Calculated properties

Mn₂PdNi, slab cut parallel to the (110) plane, around 8 Å in thickness, indices relative to the ordered structure's axes, outermost Mn exchanged for Cr by GGA-PBE -> magnetization M 2.10 Bohr magnetons per atom
MgCo3O4 (C2/m) by GGA-PBEsol (remark: not the ground state) -> magnetization M 1.12 Bohr magnetons per atom
alpha-manganese sulfate by PBE+U -> magnetization M 0.83 Bohr magnetons per atom
Fe₂Co(010) surface (Fmmm, #69), film 9.9 angstroms in thickness by GGA-PBEsol -> magnetization M 2.30 Bohr magnetons per atom
face-centered cubic cobalt(111) surface, film 12.2 angstroms in thickness by WC -> magnetization M 1.67 Bohr magnetons per atom
Zr₂Ti₂CrN₅(010) surface (Immm, #71), film 8.7 angstroms in thickness by GGA-PBEsol -> magnetization M 0.28 Bohr magnetons per atom
NiFe(100) surface (C2, #5), film 8.1 angstroms in thickness by GGA-PBEsol -> magnetization M 1.67 Bohr magnetons per atom
iron monoboride (FeB) (Pnma, #62), (001) face, film 4.0 angstroms in thickness by GGA-PBEsol -> magnetization M 0.98 Bohr magnetons per atom
B2 NiMn (Pm3̄m, #221) by GGA-PBEsol -> magnetization M 2.15 Bohr magnetons per atom
AlB2-type chromium diboride(112̄0) surface (P6/mmm, #191), film 4.4 angstroms in thickness by LDA -> magnetization M 0.09 Bohr magnetons per atom
Co₃Cl₅Br (Cm, #8) by GGA-PBEsol -> magnetization M 1.00 Bohr magnetons per atom
MoPt, slab cut parallel to the (100) plane, ~9 Å thick ({0001} of the parent hexagonal lattice), outermost Mo replaced by Fe by GGA-PBE -> magnetization M 0.75 Bohr magnetons per atom
PtNi₄ (C2/m, #12) by r²SCAN (remark: doubtful: the cells may be in different spin or electronic states, so their differences needn't come from the stated change) -> magnetization M 0.67 Bohr magnetons per atom
Fe₂Co₃PdNi₂ (Pmmm, #47) by GGA-PBEsol -> magnetization M 1.46 Bohr magnetons per atom
CoFe(010) surface (Cmmm, #65), film 4.0 angstroms in thickness by GGA-PBE -> magnetization M 2.29 Bohr magnetons per atom
IrCo₂Ni(110) surface (Pmmm, #47), film 6.3 angstroms in thickness by revPBE (remark: not the ground state) -> magnetization M 1.19 Bohr magnetons per atom
Ru2Co3Rh (P3m1) by GGA-PBEsol -> magnetization M 0.65 Bohr magnetons per atom
PdNi₄(101̄1) surface (R3̄m, #166), film 8.9 angstroms in thickness by GGA-PBE -> magnetization M 0.62 Bohr magnetons per atom
IrCoCdSi (P4mm), (110) surface, 4.0 Å film by GGA-PBEsol -> magnetization M 0.36 Bohr magnetons per atom
PbMnCl₂I₂ (P2/m, #10) by HSE06 -> magnetization M 0.83 Bohr magnetons per atom
MnNiAl2 (P4/mmm), (110) surface, 5.9 Å film by GGA-PBE -> magnetization M 0.61 Bohr magnetons per atom
PdNi (R-3m) by LDA -> magnetization M 0.49 Bohr magnetons per atom
cubic perovskite barium ruthenate (Pm3̄m, #221) by r²SCAN -> magnetization M 0.45 Bohr magnetons per atom; vs observed: saturation moment per atom 0.16 μB (3C cubic perovskite)
NaCrSe2, (11-20) film, about 8 Å thick (on the ordered crystal's own axes) by GGA-PBE -> magnetization M 0.75 Bohr magnetons per atom